DFT results

[PBE] NaCl-type SnS, fixed PbS cell: shear modulus (VRH average) = 27.65 GPa, Hill Young's modulus EH = 66.67 GPa, elastic modulus C11 = 90.11 GPa, elastic modulus C12 = 11.56 GPa, elastic modulus C44 = 21.80 GPa, Poisson's ratio (Hill) = 0.206; vs experiment: SnS (Pnma): shear modulus = 23.1 GPa (at room temperature, from the speeds of sound, on a sintered polycrystal); unstrained SnS (Pnma): Young's modulus = 39.6 GPa (ultrasonic pulse echo), Poisson's ratio = 0.37 (ultrasonic pulse echo)
[r²SCAN] ZrO2 (P42/nmc): shear modulus (VRH average) = 71.08 GPa, Hill Young's modulus EH = 189.6 GPa, elastic modulus C11 = 375.9 GPa, elastic modulus C12 = 228.5 GPa, elastic modulus C13 = 64.53 GPa; vs experiment: Young's modulus = 205 GPa (298 K, partially stabilised with 3 mol% Y2O3); ZrO2 (monoclinic, P21/c): shear modulus = 96.3 GPa (polycrystal, 298 K)
[PET-OMat-S (machine-learned potential)] MnFeGa4O8 (F-43m) (remark: not the ground state): shear modulus (VRH average) = 56.09 GPa, Hill Young's modulus EH = 150.6 GPa, elastic modulus C11 = 200.1 GPa, elastic modulus C12 = 138.6 GPa, elastic modulus C44 = 83.84 GPa, Poisson's ratio (Hill) = 0.342
[PBEsol] zinc blende ZnS: shear modulus (VRH average) = 34.61 GPa, Hill Young's modulus EH = 90.51 GPa, elastic modulus C11 = 106.4 GPa, elastic modulus C12 = 64.38 GPa, elastic modulus C44 = 48.40 GPa; vs experiment: shear modulus = 33 GPa (cubic, polycrystal, 293 K), Young's modulus = 74.5 GPa (zinc blende), C11 = 100 GPa (sphalerite, single crystal, 298 K), C12 = 65 GPa (cubic, single crystal), C44 = 46.2 GPa (cubic ZnS structure)
[MACE-MPA-0 (machine-learned potential)] PbCdPt2Ce2 (Cm): shear modulus (VRH average) = 22.18 GPa, Hill Young's modulus EH = 59.60 GPa
[PET-OMat-S (machine-learned potential)] ScCuSTe (Pmm2): shear modulus (VRH average) = 22.19 GPa, Hill Young's modulus EH = 54.95 GPa, Poisson's ratio (Hill) = 0.238, longitudinal wave velocity of the polycrystalline aggregate = 3.588 km s⁻¹, vt (polycrystal) = 2.103 km s⁻¹, Debye characteristic temperature from elastic data = 247.0 K
[SevenNet-0 (machine-learned potential)] NbCrC2 (R-3m): shear modulus (VRH average) = 90.28 GPa, Hill Young's modulus EH = 241.6 GPa, elastic modulus C11 = 379.3 GPa, elastic modulus C12 = 211.2 GPa, elastic modulus C13 = 188.6 GPa, elastic modulus C33 = 316.2 GPa
[PET-OMat-S (machine-learned potential)] Na6SiWO8 (P2): shear modulus (VRH average) = 28.11 GPa, Hill Young's modulus EH = 72.39 GPa
[PBEsol] zinc-blende ZnSe (F-43m): shear modulus (VRH average) = 29.24 GPa, Hill Young's modulus EH = 76.08 GPa, elastic modulus C11 = 88.35 GPa, elastic modulus C12 = 51.49 GPa, elastic modulus C44 = 39.84 GPa; vs experiment: shear modulus = 28.5 GPa (polycrystal), Young's modulus = 75.4 GPa (polycrystal, ultrasonic pulse-echo overlap), C11 = 81 GPa (cubic ZnS structure), C12 = 48.8 GPa (298 K), C44 = 40.7 GPa (cubic, single crystal, 298 K)
[PET-OMAD-S (machine-learned potential)] MgGeN2 (R3m): shear modulus (VRH average) = 66.11 GPa, Hill Young's modulus EH = 170.8 GPa, elastic modulus C11 = 249.5 GPa, elastic modulus C12 = 97.88 GPa, elastic modulus C13 = 61.03 GPa, elastic modulus C33 = 293.2 GPa
[PET-OMAD-S (machine-learned potential)] AlIn5Sb4As2 (Cm): shear modulus (VRH average) = 21.09 GPa, Hill Young's modulus EH = 54.81 GPa, Poisson's ratio (Hill) = 0.299, HV (empirical estimate) = 3.185 GPa, longitudinal wave velocity of the polycrystalline aggregate = 3.670 km s⁻¹, vt (polycrystal) = 1.965 km s⁻¹
[r2SCAN+SOC] Sr3NBi (Pm-3m): shear modulus (VRH average) = 39.73 GPa, Hill Young's modulus EH = 93.13 GPa, elastic modulus C11 = 101.4 GPa, elastic modulus C12 = 20.27 GPa, elastic modulus C44 = 39.18 GPa
[MACE-MPA-0 (machine-learned potential)] MnZnO2 (P3m1) (remark: not the ground state): shear modulus (VRH average) = 28.13 GPa, Hill Young's modulus EH = 77.70 GPa, elastic modulus C11 = 153.5 GPa, elastic modulus C12 = 94.40 GPa, elastic modulus C13 = 84.52 GPa, elastic modulus C33 = 149.1 GPa
[r²SCAN] B3 MgO: shear modulus (VRH average) = 50.20 GPa, Hill Young's modulus EH = 132.8 GPa, elastic modulus C11 = 154.4 GPa, elastic modulus C12 = 110.5 GPa, elastic modulus C44 = 86.43 GPa; vs experiment: MgO (Fm-3m): Young's modulus = 310 GPa (ceramic, typical value); MgO (periclase, Fm-3m): shear modulus = 130 GPa (298 K)
[PET-OMat-S (machine-learned potential)] CrBaO3 (Pm-3m), fixed BaMoO3 cell: shear modulus (VRH average) = 37.22 GPa, Hill Young's modulus EH = 91.57 GPa, elastic modulus C11 = 74.25 GPa, elastic modulus C12 = 47.72 GPa, elastic modulus C44 = 71.92 GPa, Poisson's ratio (Hill) = 0.230
[Buckingham (force field)] rutile (TiO2): shear modulus (VRH average) = 116.5 GPa, Hill Young's modulus EH = 300.3 GPa, ΔE relative to C2/m = -154.3 meV per atom, Poisson's ratio (Hill) = 0.289; vs experiment: shear modulus = 111.5 GPa (rutile, polycrystal, 298 K), Young's modulus = 282 GPa (rutile, polycrystal, 298 K), Poisson's ratio = 0.28 (296 K, purity 99.6%, sample density 4.01 g/cm3)